Computed values

ZnNiY$_{2}$O$_{6}$ (R-3) / CHGNet 0.3.0 (machine-learned potential) / shear modulus (Hill average) 45.54 GPa / Young's modulus (Hill average) 124.7 GPa / elastic constant C11 235.5 GPa / elastic constant C12 159.3 GPa / elastic constant C13 110.3 GPa / elastic constant C33 212.9 GPa
RhZrMg$_{2}$ (F-43m), Sn replacing Mg (SnMg) (next to 4 Mg and 4 Zr), substituted fraction x = 1/16 / r2SCAN meta-GGA / substitution energy -0.99 eV
GaRbCs$_{2}$F$_{6}$(1 1 0) surface (Fm-3m), 6.5 Å thick / r2SCAN meta-GGA / electron affinity 1.06 eV
SnSe (P2$_{1}$/m), 2D sheet, 2L / rVV10 (remark: doubtful: the cells may differ in a second way, such as a distortion that only some of them made, so their differences needn't come from the stated change) / ionization potential 4.56 eV [lab value: SnSe (orthorhombic (GeS-type, Pnma)): ionisation energy 4.92 eV ((100) face, XPS secondary cut-off)]
Ag$_{3}$Sc$_{2}$Mg$_{2}$(0001) surface (R-3m), 7.1 Å thick / vdW-DF / density of states within about 0.2 eV of the Fermi level 0.698 states/eV per atom
Ti3NbCo8Al4 (Pm-3m) / AM05 / net magnetic moment 0.26 μB per atom
Zn$_{5}$Cu$_{4}$Pd(1 1 0) surface (P4/mmm), 4.2 Å thick / r2SCAN+D3(BJ) (remark: doubtful: it includes the strain energy of another functional's geometry) / surface energy 1.66 J/m²
LuY$_{2}$La$_{3}$O$_{9}$ (P3m1), neutral missing La atom (VLa) (site 2 of 3), 30-atom supercell, referenced to the pure elements / PET-OMat-S (machine-learned potential) / formation energy 10.83 eV
Zn$_{4}$Ni$_{5}$Ir (P4/mmm) / PET-OMat-S (machine-learned potential) / lowest optical phonon at the zone centre (negative if imaginary) 56.57 cm⁻¹
Cr$_{2}$PbK$_{2}$O$_{8}$ (R-3m), neutral missing Cr atom (VCr), 26-atom supercell, referenced to the pure elements / HSE06 hybrid DFT (remark: doubtful: it includes the strain energy of another functional's geometry) / formation energy 9.78 eV
Al$_{8}$YCa$_{3}$ (P3m1), Na replacing Ca (NaCa) (next to 12 Al and 4 Ca), substituted fraction x = 1/9 / r2SCAN meta-GGA / substitution energy 0.97 eV
VGdO$_{3}$ (Pnma) / r2SCAN meta-GGA (remark: not the ground state) / density of states within about 0.4 eV of the Fermi level 0.379 states/eV per atom / spin polarisation near the Fermi level 99.92 % / largest spin moment on one atom 6.776 μB
La2AlGaO6 (P21/c) / DFT (PBEsol) / volume 11.2 Å³ per atom
Au$_{2}$PdNi$_{3}$Ta$_{2}$ (C222) / BEEF-vdW / volume 14.9 Å³ per atom
SbSe$_{2}$ (C2/m) / rev-vdW-DF2 / volume 28.1 Å³ per atom
CoPt2Ni (R-3m), (11-20) surface, 12.0 Å film / r2SCAN meta-GGA / density of states within about 0.2 eV of the Fermi level 0.853 states/eV per atom / spin polarisation near the Fermi level -66.26 % / largest spin moment on one atom 2.224 μB
HfTi5Ga6 (Immm), neutral Ti vacancy (site 1 of 3), 36-atom cell, from the pure elements / DFT (PBEsol) / formation energy 1.86 eV
Cd$_{4}$BeTe$_{5}$ (Cm), S replacing Te (STe) (next to 1 Be), substituted fraction x = 1/15 / HSE06 hybrid DFT / calculated widest gap near the Fermi level 1.692 eV / calculated gap between filled and empty levels 1.692 eV
Pb$_{5}$Sn$_{7}$Au$_{2}$Ni$_{6}$ (Pm) / WC (remark: doubtful: it includes the strain energy of another functional's geometry) / energy of mixing from Ni3AuSn6 and Ni3AuPb6 in the R-3m structure 15.38 meV/atom
ZnHfN2 (R-3m), (11-20) surface, 5.0 Å film / DFT (PBEsol) / surface energy 1.62 J/m²
Pd$_{6}$Sb$_{2}$P (P31m), neutral missing Pd atom (VPd) (11-fold site), 27-atom supercell, referenced to the pure elements / AM05 (remark: doubtful: it includes the strain energy of another functional's geometry) / formation energy 0.73 eV
NbSeTe (R3m), 2D sheet, 1L / DFT-LDA / density of states within about 0.2 eV of the Fermi level 1.019 states/eV per atom
InCuNi$_{4}$ (F-43m) / HSE06 hybrid DFT (remark: not the ground state; doubtful) / density of states within about 0.4 eV of the Fermi level 0.609 states/eV per atom
simple cubic Po(1 1 1) surface, 11.4 Å thick / SOGGA (remark: doubtful: it includes the strain energy of another functional's geometry) / surface energy 0.44 J/m²